- SSeSn in P3m1, no. 156: MACE-MPA-0+D3(BJ) (machine-learned potential) volume 24.0 Å³/atom
- AlGaSb2 in Cm, no. 8: DFT (PBE) formation energy 0.04 eV/atom
- CoNi3Si8 in Pmmm, no. 47, neutral Si vacancy (V_Si) (next to 4 Ni), cell size N_atoms = 24: PW91 density of states within about 0.4 eV of the Fermi level 0.286 states/eV per atom
- beta-tin(IV) nitride, Ge-for-N substitution (Ge_N) (site 2 of 2), on 1 of 16 sublattice sites: HSEsol (remark: doubtful) net spin moment of the cell 0.500 μB, largest spin moment on one atom 0.022 μB
- Al2Rh in P4/mmm, no. 123, neutral N in an interstitial position (N_i), supercell of 24 atoms, under aluminum-rich conditions: DFT (PBE) formation energy -0.94 eV
- C5Hf3W3 in Cm, no. 8, neutral C vacancy (V_C) (site 2 of 3), cell size N_atoms = 33: DFT (PBE) density of states within about 0.4 eV of the Fermi level 0.349 states/eV per atom
- chalcopyrite silver gallium diselenide in I-42d, no. 122: DFT (PBE) volume 25.7 Å³/atom; vs experiment: volume = 24.42 Å³/atom (diffraction)
- S8Sn3Zr in P2/m, no. 10, 2D slab, number of layers: 2: PET-OMat-S+D3(BJ) (machine-learned potential) cleavage energy 0.34 J/m2
- BrINbO in C2, no. 5, 2D slab, number of layers: 2: PBE+D3(BJ) ionization energy 5.31 eV
- C4Hf3Zr in Pmmm, no. 47, Na-for-Zr substitution (Na_Zr), on 1 of 4 sublattice sites: PET-MAD-S 1.6 (machine-learned potential) substitution energy 6.53 eV
- (11-20) GaO4ScZn surface in R3m, no. 160, 8.2 Å thick layer: r2SCAN meta-GGA surface energy 1.26 J/m2
- As5Ga4In2Sb in P3m1, no. 156, neutral In vacancy (V_In) (next to 4 As), cell size N_atoms = 36: r²SCANh largest spin moment on one atom 0.314 μB
- GeSb2SeTe3, neutral Te vacancy (next to 3 Ge and 3 Sb) in a sheet, 28-atom cell: WC (remark: doubtful) ionization energy 5.01 eV
- vacancy-ordered double perovskite cesium hexachlorotellurate: r2SCAN meta-GGA theoretical band gap 2.98 eV; vs experiment: optical gap = 2.51 eV (powder, optical absorption edge)
- (010) Al3BP4 surface in Cm, no. 8, 3.7 Å thick layer: PBE0@PBE ionization energy 6.61 eV
- (110) Al2CuNi surface in P4/mmm, no. 123, 4.1 Å thick layer: DFT (PBEsol) surface energy 1.51 J/m2